{"compound": "ordered Mg0.5Hg0.5Te (102) surface", "space_group": "#122", "method": "DFT-r2SCAN", "surface formation energy [J/m2]": 0.26}
{"compound": "BiMg2O4", "space_group": "C2/m", "method": "DFT-r2SCAN", "net magnetization [μB per atom]": 0.00}
{"compound": "ZnSc2O4", "space_group": "#227", "method": "DFT-r2SCAN", "largest principal value of the r2SCAN BTE lattice thermal conductivity tensor at 300 K [W/(m K)]": 15.26}
{"compound": "CdGeO3", "space_group": "C2/c", "method": "Slack's formula on r2SCAN's elastic constants", "κ_L (Slack, 300 K) [W/(m K)]": 1.9}
{"compound": "MgMo2O4", "space_group": "#227", "method": "Boltzmann equation in r2SCAN+U+rVV10", "remark": "without scattering by spins", "κ_lat along the lowest-conductivity axis (T = 300 K, BTE, r²SCAN+U) [W/(m K)]": 29.27, "κ_L,max/κ_L,min at 300 K from the r²SCAN+U phonon BTE": 1.00, "orientation-averaged phonon thermal conductivity at T = 300 K from r²SCAN+U Boltzmann transport calculations [W/(m K)]": 29.27, "direction-averaged lattice thermal conductivity κ_L for 20 nm grains at 300 K from dispersion-corrected r2SCAN+U [W/(m K)]": 6.23}
{"compound": "AgAlSnSe4", "space_group": "#82", "system": "temperature: 300", "method": "Boltzmann equation in PET-MAD, on a structure that the potential relaxed and DFT didn't", "coherence fraction κ_C/κ_L at 300 K (MLIP, BTE) [%]": 2.42, "4ph share of the total scattering rate of heat-carrying phonons at 300 K (phonon BTE with an ML potential) [%]": 17.2, "phonon mean-free-path at a normalised accumulated thermal conductivity of 0.5 at 300 K (Peierls–Boltzmann equation, ML interatomic potential) [nm]": 84.4, "aa component of the lattice thermal conductivity tensor at 300 K (phonon Boltzmann equation, ML interatomic potential) [W/(m K)]": 2.33, "phononic thermal conductivity κ_ph parallel to the crystallographic b axis at 300 K from the BTE with a machine learning potential (MLP) [W/(m K)]": 2.33, "c-axis κ_lat at 300 K from Boltzmann transport with a machine-learned force field [W/(m K)]": 2.64}
{"compound": "RhIr2Te6", "space_group": "C2/m", "method": "r2SCAN, for the best-conducting or the mean polarisation", "remark": "above a zero of ε1 at 0.71 eV that is too damped to count", "ħω_p of the lowest plasmon (most conductive polarisation or polarisation average) [eV]": 19.17}
{"compound": "ordered Mg0.5Cd0.5Te", "space_group": "#115", "method": "derived from AMSET without the carriers' screening of phonons (r2SCAN's bands fitted to HSE06's, with spin-orbit coupling), and from the phonons' Boltzmann equation (r2SCAN)", "ZT_max (n-type, T = 600 K, κ_ph scaled from 300 K)": 0.085}
{"compound": "Sc3C2", "space_group": "#166", "method": "r2SCAN+rVV10", "ω_p,mid/ω_p,max (principal values)": 1, "planar-surface α_s [%]": 61, "visible light transmittance of a film 10 nm thick [%]": 34, "−Re(ε)/Im(ε) at a wavelength of 633 nm": 0.00, "spectral reflectance at 633 nm [%]": 41, "reflectance difference between polarizations at 633 nm [points]": 10}
{"compound": "Zn3N2", "space_group": "#206", "expt.": "Zn3N2 (Ia-3): electron mass = 0.08 m_e (film)", "method": "HSE06 with spin-orbit coupling where it matters, over all directions", "CBM effective mass [m0]": 0.10}
{"compound": "LiNbO2", "space_group": "P63/mmc", "method": "r2SCANh", "ΔE_f [eV per atom]": -2.63}
{"compound": "ScAlO3 perovskite (021) surface", "method": "DFT-r2SCAN", "surface formation energy [J/m2]": 1.83}
{"compound": "Ca3Si3O8(OH)2", "space_group": "#2", "method": "DFT-r2SCAN", "κ_L along a at 300 K (BTE, r2SCAN) [W/(m K)]": 3.50, "lattice contribution to the thermal conductivity along b at 300 K (Boltzmann transport, r2SCAN meta-GGA) [W/(m K)]": 3.43, "c-axis lattice thermal conductivity at 300 K from the Boltzmann transport equation with r2SCAN [W/(m K)]": 3.57, "thermal-conductivity-weighted median phonon mean free path at 300 K from r2SCAN BTE calculations [nm]": 16.7, "isotopically pure average lattice thermal conductivity at 300 K (r2SCAN, BTE) [W/(m K)]": 3.60, "4ph scattering rate Γ_4ph normalised by the total rate for heat-carrying modes at 300 K (BTE with r2SCAN force constants) [%]": 13.0}
{"compound": "B2 ScIr (211) surface", "space_group": "#221", "method": "DFT-r2SCAN", "E_vac − E_F [eV]": 3.49}
{"compound": "InAsTe3", "space_group": "P21/c", "method": "DFT-HSE06", "ΔE_f [eV per atom]": -0.12}
{"compound": "RhPd", "space_group": "#166", "method": "DFT-PBEsol", "phonon-limited electrical resistivity at 300 K in the lowest-resistivity direction [μΩ·cm]": 9.79, "electrical resistivity anisotropy ratio (max/min)": 1.17, "ρ_ph(77 K) from Ziman's resistivity formula [μΩ·cm]": 1.43, "phonon-limited TCR at 300 K [% per K]": 0.366, "electron mean free time in the Drude model at 300 K [fs]": 10.1, "PBEsol plasma energy [eV]": 6.86}